DFT results

We ran revTPSS on SmK3As2S8 (space group C2/c) and found that its lattice constant a is 10.499 Å, its lattice parameter b is 19.241 Å, its lattice parameter c is 9.065 Å and its ∠(a, c) is 117.88 degrees.
We ran AM05 on CeRhIn5 (space group P4/mmm) and found that its lattice constant a is 4.629 Å and its lattice parameter c is 7.431 Å. In experiments on CeRhIn5 (P4/mmm), a = 4.653, c = 7.538 Å (tetragonal HoCoGa5 type, single crystal, powder x-ray diffraction).